Computed values

r2SCAN+SOC predicts that ordered Ta$_{0.5}$Nb$_{0.5}$As$_{0.5}$P$_{1.5}$ [Cm, monoclinic] (remark: doubtful: it includes the strain energy of another functional's geometry) has a heat of formation of -0.71 eV per atom. SCAN gives WAg$_3$ [Pmmm, orthorhombic] (remark: doubtful: it includes the strain energy of another functional's geometry) a heat of formation of 0.65 eV per atom. HSE06 predicts that Sr2CaLaIr [P4/mmm] has a heat of formation of -0.23 eV per atom. Measurements on HfTiO4 (orthorhombic alpha-PbO2 type, disordered, Pbcn) find a formation enthalpy of -2034 kJ/mol (powder, 298 K, oxide-melt solution calorimetry with tabulated oxide enthalpies). r2SCAN+D3(BJ)-ATM gives ordered Hf$_{0.5}$Ti$_{0.5}$O$_2$ [I$\bar{4}$m2, tetragonal] a heat of formation of -3.54 eV per atom. r2SCAN+SOC predicts that BaAuSn$_2$Ge [I4mm, tetragonal] (remark: doubtful: it includes the strain energy of another functional's geometry) has a heat of formation of -0.54 eV per atom. MACE-MPA-0 (machine-learned potential) gives CaPdAs$_2$O$_6$ [R3, rhombohedral] a heat of formation of -1.40 eV per atom. r²SCAN predicts that CaMg$_3$H$_4$As$_4$ [P2, monoclinic] (remark: doubtful: it relaxed to a cell whose proportions differ from the given one's by over 8%) has a heat of formation of -0.44 eV per atom. PBEsol gives NaTlS$_2$ [P$\bar{6}$m2, hexagonal] a heat of formation of -0.47 eV per atom.